First-principles data

Task: estimate the PET-OMat-S (machine-learned potential) result for the (101) face of intermetallic Zr$_{2}$Ir (I4/mcm) (6.4 Å film).
Answer: E$_{surf}$ 1.7 J/m2

Task: estimate the B3LYP result for the point defect Ga$_{Cu}$ (site 1 of 2) in copper platinum fluoride CuPtF$_{6}$ (P-1) (1 in 6) (remark: doubtful).
Answer: calculated largest spacing between adjacent energy levels near the Fermi level 1.500 eV

Q: What does r²SCAN give for Ag2GeTe3 (Imm2)?
A: The unit cell dimension a is 4.462 Å, the length of lattice vector b is 13.23 Å, the c lattice constant is 6.378 Å, the ρ is 5.918 g/cm^3, the mean nearest-neighbor separation is 2.666 Å and the separation of the closest pair of atoms is 2.585 Å.

Q: What does PBEsol+DMFT give for the point defect F$_{O}$ (next to 2 V) in melilite-type K$_{2}$CoV$_{2}$O$_{7}$ (1 in 14)?
A: The maximum long-time d-shell magnetic moment in the paramagnetic phase is 2.822 μ_B and the highest instantaneous on-site magnetic moment of the d electrons is 2.864 μ_B.

Q: What does SevenNet-0 (machine-learned potential) give for Ir2PdSi2 (P4/mbm)?
A: The minimum optical phonon frequency ω$_{min}$ at the Γ point (imaginary modes negative) is 37.77 cm-1.

Task: estimate the r²SCAN result for As substituting for Fe in FeSi (Pm-3m) (1 in 16).
Answer: density of states within about 0.4 eV of the Fermi energy 0.596 states/eV per atom

Task: estimate the DFT-LDA result for the point defect Sb$_{Ge}$ (site 2 of 8) in cobalt nickel germanide Co$_{3}$Ni$_{5}$Ge$_{8}$ (Pm) (1 in 16).
Answer: density of states within about 0.4 eV of the Fermi energy 0.409 states/eV per atom

Task: estimate the GGA-PBEsol result for intermetallic Ca$_{4}$PdAg (P4/mcc).
Answer: elastic constant C$_{33}$ 58.84 GPa, elastic constant C$_{44}$ 12.14 GPa, ν$_{H}$ 0.305, v$_{L}$ (polycrystal) 3.942 km/s, transverse wave speed c$_{T}$ in a polycrystalline solid 2.088 km/s and Θ$_{D}$ (elastic) 228.9 K

Task: estimate the MACE-MPA-0 (machine-learned potential) result for the point defect V$_{Ga}^{0}$ (site 3 of 7) in Ga$_{7}$NP$_{2}$As$_{4}$ (P1) (28-atom cell, from the pure elements).
Answer: E$_{f}$ 2.6 eV

Task: estimate the GGA-PBEsol result for the (001) face of silver selenide Ag$_{5}$Se$_{4}$ (I4/m) (8.6 Å film).
Answer: mean nearest-neighbor separation 2.520 Å, height difference between the highest and lowest nuclei in the film 7.430 Å and separation of the closest pair of atoms 2.491 Å

Task: estimate the HSE result for the palladium selenide Pd$_{3}$Se$_{4}$ (C2/m).
Answer: calculated E$_{g}$ 0.0 eV

Task: estimate the revTPSS result for the (110) face of pyrite-type MgTe$_{2}$ (Pa-3) (12.4 Å film).
Answer: valence band maximum below the vacuum level 4.9 eV

Experiment gives MgSiN2 (Pna21) a band gap of 5.6 eV (X-ray emission and absorption).
Q: What does HSE03 give for orthorhombic MgSiN$_{2}$ (Pna2$_{1}$)?
A: The calculated largest spacing between adjacent energy levels near the Fermi level is 5.310 eV and the calculated E$_{LUMO}$ − E$_{HOMO}$ is 5.310 eV.

Task: estimate the r²SCAN+rVV10 result for S substituting for Se in Sb3Se2 (R-3m) (1 in 14).
Answer: density of states within about 0.4 eV of the Fermi energy 0.491 states/eV per atom

Q: What does r²SCAN give for Ag$_{2}$AlBO$_{4}$ (I-4) (remark: doubtful)?
A: The hole effective mass m$_{h}$* harmonically averaged over directions is 3.213 m₀.

In experiments on Sb (R-3m), the shear modulus is 19.61 GPa (polycrystal, 298 K), the Young's modulus is 77.9 GPa (298 K), the Poisson's ratio is 0.25 (α-As type), the longitudinal speed of sound is 3420 m/s, the transverse speed of sound is 1800 m/s (α-As type) and the Debye temperature is 211 K (low-temperature value).
Q: What does GGA-PBEsol give for rhombohedral Sb (R-3m) (remark: doubtful)?
A: The G$_{VRH}$ is 28.05 GPa, the VRH-averaged elastic modulus E is 68.85 GPa, the ν$_{H}$ is 0.227, the v$_{L}$ (polycrystal) is 3.434 km/s, the transverse wave speed c$_{T}$ in a polycrystalline solid is 2.040 km/s and the Θ$_{D}$ (elastic) is 216.4 K.

Q: What does WC give for the (11-20) face of intermetallic Co$_{3}$Al$_{4}$ (R3m) (5.4 Å film) (remark: doubtful: it includes the strain energy of another functional's geometry)?
A: The E$_{surf}$ is 1.8 J/m2.

Task: estimate the r²SCAN result for Sb substituting for Be in BeCN2 (I-42d) (1 in 12).
Answer: substitutional energy 5.8 eV

Q: What does r²SCAN give for the (111) face of rubidium osmium fluoride Rb$_{2}$OsF$_{6}$ (Fm-3m) (14.9 Å film)?
A: The highest spin moment of any atom is 1.206 μ_B.

Q: What does AM05 give for the point defect Ti$_{Ba}$ (9-fold site) in orthorhombic BaSi$_{2}$ (1 in 8)?
A: The calculated E$_{LUMO}$ − E$_{HOMO}$ is 0.000 eV.

Task: estimate the mBEEF result for the manganese arsenide Mn$_{2}$As (F-43m).
Answer: calculated E$_{g}$ 0.0 eV

When undoped InAs (F-43m) is measured, the band gap is 0.36 eV.
Task: estimate the HISS result for the point defect Nb$_{In}$ in zinc-blende InAs (6.25% Nb) (remark: doubtful).
Answer: calculated largest spacing between adjacent energy levels near the Fermi level 0.917 eV

Task: estimate the HSE result for the (10-10) face of intermetallic In$_{5}$Bi (R32) (9.9 Å film) (remark: doubtful: it includes the strain energy of another functional's geometry).
Answer: E$_{surf}$ 0.3 J/m2

Q: What does GGA-PBEsol give for the point defect V$_{Co}^{0}$ (14-fold site) in intermetallic Fe$_{2}$Co$_{3}$Pt (P4/mmm) (24-atom cell)?
A: The density of states within about 0.4 eV of the Fermi energy is 0.890 states/eV per atom, the spin polarization near E$_{F}$ is -46.41 %, the total spin magnetic moment of the cell is 41.95 μ_B and the highest spin moment of any atom is 2.746 μ_B.